Calculated properties

Kr (Fm-3m) was studied in r2SCAN+rVV10, where its strong optical absorption onset E_onset at 10 μm⁻¹ equals 8.651 eV, its reflectivity at 589 nm equals 3.642 %, its n(589 nm) equals 1.472, its extinction coefficient k at 589 nm equals 0.000, its n(193 nm) equals 1.591 and its extinction coefficient k at 193 nm equals 0.000. Experimentally, Kr (solid, Fm-3m) has a refractive index of 1.346 (at 546.1 nm, solid at the triple point).
Ag7Pt3 (C2/m) was studied in HSE, where its N(E) within ~0.2 eV of E_F equals 0.246 states/eV per atom.
Cl2OPu2S (P-4m2) was studied in SevenNet-l3i5 (machine-learned potential), where its atomic volume equals 21 Å^3/atom.
Within GGA-PBEsol, V12Cr2SiGe (Fm-3) is found to have a N(E) within ~0.4 eV of E_F of 0.973 states/eV per atom.
Mg2MoInO6 (R3) (-1% biaxial strain in the (0001) plane) was studied in r²SCAN, where its largest atomic spin magnetic moment equals 0.852 μB, its total energy per atom referenced to zero strain equals 2.529 meV per atom and its average in-plane stress (σ_xx + σ_yy)/2 (tensile > 0) equals -3.419 GPa.
C10H6B2F4N4 (C2/m) was studied in HSE06+D3, where its calculated lowest direct bandgap equals 5.034 eV.
Within r²SCAN, Cu3SbTe4 (C2/m) is found to have a calculated density of 7.120 g/cm3, an avg. NN distance r_NN of 2.696 Å, a cell parameter a of 11.16 Å, a cell parameter along the b axis of 8.133 Å, a unit cell dimension c of 4.232 Å and a conventional unit cell angle β of 91.73 deg.
Within SevenNet-l3i5 (machine-learned potential), C2CdGaZr4 (P-6m2) is found to have a K_0 of 103 GPa.
Within rVV10, C34H42N6NiS4 (P-1) (at p = 0.5 GPa) (remark: doubtful: the cell isn't fully relaxed) is found to have an atomic volume of 10 Å^3/atom. Experimentally, C34H42N6NiS4 (P-1) at ambient pressure has a volume of 10.96 Å³/atom (296 K, diffraction).
ordered GaSe0.75S0.25 (Cm) (Cm ordered phase, 44% dissimilar pairs) was studied in LDA, where its calculated electronic band gap equals 1.0 eV.
C4S6 (P2_1/c) was studied in r2SCAN+D3(BJ), where its directionally averaged hole effective mass (harmonic mean) equals 1.833 m_e.
Within r2SCAN+D3(BJ), C6H4ClNO2 (P1) (at 2 GPa) is found to have a softest optical mode frequency at q = 0 (negative if unstable) of 84.35 1/cm.
Within OFR2, Ni3V (P6_3/mmc) is found to have a N(E) within ~0.2 eV of E_F of 0.847 states/eV per atom.
Mg2S3Sn (P3m1) was studied in HLE17, where its average electron effective mass equals 0.90 m_e.
Au4CdHf (C2/m) was studied in LDA, where its N(E) within ~0.2 eV of E_F equals 0.319 states/eV per atom.
Ge2NbSi2Ti (C2) (-2.4% strain along [010], no Poisson relaxation) was studied in r²SCAN, where its avg. NN distance r_NN equals 2.579 Å, its minimum first-shell coordination distance d_min of Ti equals 2.601 Å and its distance from Ti to its farthest first-shell neighbor equals 3.270 Å.
Within r2SCAN+rVV10, CaInI3 (P21/m) is found to have an E_form of -1.5 eV atom⁻¹.
PbTe (lead telluride) (P6_3/mmc) was studied in WC, where its atomic volume equals 34 Å^3/atom. In the lab, PbTe (Fm-3m) shows a volume of 33.73 Å³/atom (diffraction).
Within PET-OMat-S (machine-learned potential), Sr2UCdO6 (Fm-3m) (remark: without LO-TO splitting) is found to have a highest Γ-point phonon frequency of 766 1/cm.
Within HSE, Al2BaBi2O7 (R32) (-2% axial strain in the [0001] direction) is found to have a cell parameter a of 5.543 Å, a unit cell dimension c of 23.78 Å, a calculated density of 5.678 g/cm3, an avg. NN distance r_NN of 1.886 Å, a minimum first-shell coordination distance d_min of Al of 1.731 Å and a distance from Al to its farthest first-shell neighbor of 1.764 Å.
Na2O4SbTl (I-42m) was studied in MS1, where its E_form equals -1.4 eV atom⁻¹.
Within GAM, CuIr3Ni3 (Cm) (remark: doubtful: it includes the strain energy of another functional's geometry) is found to have an E_form of 0.1 eV atom⁻¹.
Within r2SCAN+rVV10, Hf2ZrPd4Ge2Si2 (Immm) is found to have an E_form of -0.9 eV atom⁻¹.
LuScO3 (R3c) was studied in GGA-PBEsol, where its E_form equals -3.6 eV atom⁻¹.
Within PET-OMat-S (machine-learned potential), fergusonite dysprosium niobate is found to have a G_VRH of 55.44 GPa, a modulus of elasticity (Hill average) of 146.4 GPa, an isotropic Poisson ratio (VRH) of 0.321, a v_L (polycrystal) of 5.494 km/s, a shear sound speed (polycrystalline) of 2.823 km/s and a Debye temperature from elastic constants of 403.4 K.
GeIn3Pt4 (I4/mmm) was studied in r²SCAN, where its atomic volume equals 17 Å^3/atom.
HgTe7Zn6 (R3m) was studied in PET-MAD-S 1.6 (machine-learned potential), where its E_form equals -0.5 eV atom⁻¹.
Within SOGGA, La3RuSn (Pm-3m) is found to have a calculated electronic band gap of 0.0 eV.
CaSSeY (R3m) was studied in optB86b-vdW, where its calculated electronic band gap equals 0.0 eV.
Within HSE, PbTiO3 (R3c) is found to have a median energy of optical transitions of 6.929 eV.
Within HSE, CuN2P (I-42d) is found to have a calculated electronic band gap of 3.4 eV.
Within PET-MAD-S 1.6 (machine-learned potential), PtTi5 (Cmmm) is found to have a softest optical mode frequency at q = 0 (negative if unstable) of 86.12 1/cm.